Computed values

3R-molybdenum ditelluride (R3m), at 6 GPa / rev-vdW-DF2 / average volume per atom: 23.1 Å³ per atom [experiment: MoTe2 (P63/mmc) at ambient pressure: volume = 24.96 Å³/atom (diffraction)]
CaCdGe (P4/nmm) / HSE06 hybrid DFT / average volume per atom: 24.0 Å³ per atom